Task: estimate the DFT-HSE06 result for Ba₃Sn₂O₇ in No. 139.
Answer: least vertical distance from the electrons' band to the next, near its edge, in HSE06, up to 5 eV 1.83 eV

Q: What does DFT-r2SCAN give for Cs₂Ba₂HfNb₂O₁₀ in No. 42?
A: The shear modulus is 41 GPa and the Young's modulus is 102 GPa.

Task: estimate the r2SCANh result for La₇ThTa₇SiO₃₂ in No. 1.
Answer: calculated band gap 4.83 eV

Task: estimate the r2SCAN+U result for Ra₂CePtO₆ in No. 225.
Answer: magnetic moment 0.00 μB per atom

Task: estimate the DFT-r2SCAN result for Hf9V11Si10 in P4.
Answer: formation energy -0.74 eV per atom

Task: estimate the r2SCAN+rVV10 result for Ca₃C₁₆Br₂ in No. 166.
Answer: bulk modulus 117 GPa

Q: What does DFT-HSE06 give for Ba2P2S6 in P21/c?
A: The calculated band gap is 4.26 eV.
In experiments on it, the band gap is 4.3 eV (powder, 295 K, UV-vis diffuse reflectance).

Q: What does DFT-r2SCAN give for BaIr₂Zn₂ in No. 139?
A: The bulk modulus is 104 GPa.

Task: estimate the DFT-r2SCAN result for NaB₄C₂N₃ in No. 15.
Answer: formation energy -0.89 eV per atom

Q: What does r2SCAN+rVV10 give for Pr₂ZrS₅ in No. 62 (remark: 4f moments left out)?
A: The magnetic moment is 0.00 μB per atom.

Q: What does DFT-r2SCAN give for Fe2ZrSi in Fm-3m?
A: The volume is 12.8 Å³ per atom.

Task: estimate the DFT-HSE06 result for Hf₄Zr₃SbO₁₆ in No. 1.
Answer: calculated band gap 3.48 eV

Q: What does DFT-r2SCAN give for Be₂GaGeSiN₅ in No. 4?
A: The formation energy is -0.97 eV per atom.

Q: What does r2SCAN+rVV10 give for the (111) surface of LiSr₄BiTe₃ in No. 129?
A: The surface energy is 0.50 J/m².

Task: estimate the r2SCAN+rVV10 result for ramsdellite MnO2 in Pnma.
Answer: largest atomic moment 2.44 μB, magnetisation 0.00 T and lead of parallel spins over the best other order -51 meV per magnetic atom
In the lab, MnO2 (P42/mnm) shows an ordered moment of 2.34 μB (for Mn).

Q: What does r2SCAN+U give for Li₂MnTiO₄ in No. 74?
A: The bulk modulus is 117 GPa.

Q: What does r2SCAN+U give for BaMnF₄ (barium manganese fluoride) in No. 36?
A: The bulk modulus is 58 GPa.

Q: What does DFT-r2SCAN give for the (213̄0) surface of AuGaO₂ in No. 194?
A: The surface energy is 1.07 J/m².

Task: estimate the DFT-r2SCAN result for a neutral V_Cd center in Cd₂SnGeP₄ in No. 82 (in the cadmium-rich limit).
Answer: formation energy 2.93 eV

Task: estimate the r2SCAN+rVV10 result for Ba₂OTe in No. 129.
Answer: formation energy -2.52 eV per atom

Q: What does DFT-HSE06 give for LiBa3SiTe4I3 in P63?
A: The calculated least direct gap is 2.71 eV, the density is 4.77 g/cm³ and the energy above competing phases is 19 meV/atom.

Task: estimate the DFT-r2SCAN result for the (011̄5) surface of La₂Co₅Ga₂ in No. 166.
Answer: surface energy 1.35 J/m²

Task: estimate the DFT-PBEsol result for Zr₂PtC in No. 63.
Answer: volume 15.6 Å³ per atom

Task: estimate the DFT-r2SCAN result for Ba₇I₂F₁₂ in No. 164.
Answer: electronic permittivity by r2SCAN 2.57

Task: estimate the DFT-r2SCAN result for Ni4GaAl3 in P6/mmm.
Answer: density 5.80 g/cm³, energy above competing phases 125 meV/atom, cohesive energy 4.50 eV/atom and states at Fermi level 0.35 per eV per atom

Task: estimate the r2SCAN+rVV10 result for SnTe in Cmcm.
Answer: formation energy -0.26 eV per atom
Experimentally, SnTe (cubic, Fm-3m) has a formation enthalpy of -61.1 kJ/mol.

Task: estimate the DFT-r2SCAN result for Li₂₉Mg₆Ni₄ in No. 139 (remark: the magnetic order is undecided).
Answer: largest atomic moment 0.36 μB, magnetisation 0.01 T, size of the spin polarisation at Fermi level 2 % and lead of parallel spins over the best other order 0.0 meV per magnetic atom

Q: What does DFT-r2SCAN give for BaSr3Be4F16 in Pm?
A: The formation energy is -3.92 eV per atom.

Task: estimate the r2SCANh result for Ag₁₅BiAl₈B₈Se₃₂ in No. 81.
Answer: formation energy -0.44 eV per atom

Task: estimate the DFT-HSE06 result for CoSbSe in No. 61.
Answer: calculated band gap 1.09 eV

Q: What does DFT-r2SCAN give for ZrNi₂Cu₃ in No. 44?
A: The shear modulus is 74 GPa and the Young's modulus is 194 GPa.

Task: estimate the DFT-HSE06 result for Ca₂Al₂O₅ (dicalcium aluminate) in No. 55.
Answer: calculated least direct gap 5.34 eV